Calculated properties

* monoclinic AgMnTe3 (No. 15): r2SCAN+rVV10 average volume per atom 27 Å^3/atom
* tetragonal CaGeP2 (No. 122): r²SCAN average volume per atom 23 Å^3/atom
* TlInSiS4 (Pnma): r2SCAN+rVV10 average volume per atom 26 Å^3/atom; vs measured: volume = 26.02 Å³/atom (diffraction)
* orthorhombic Cl7Cs2Mn2 (No. 65): r2SCAN+U+rVV10 average volume per atom 30 Å^3/atom
* orthorhombic Ca2N2Sn3Sr5 (No. 65): r²SCAN average volume per atom 28 Å^3/atom
* triclinic Ag3CaCl6 (No. 2): r2SCAN+rVV10 average volume per atom 24 Å^3/atom
* orthorhombic AlPd2Sc2 (No. 71): r²SCAN average volume per atom 18 Å^3/atom
* C11H17NO (C2): r2SCAN+rVV10 average volume per atom 8 Å^3/atom